DFT results

Ca$_2$Pd$_3$Zn (space group #166) | DFT-r2SCAN | atomic volume: 18.6 Å^3/atom
Pb$_2$VO(AsO$_4$)$_2$ (space group #14) | r2SCAN+U | atomic volume: 13.4 Å^3/atom [lab value: volume 13.39 Å³/atom (293 K, diffraction)]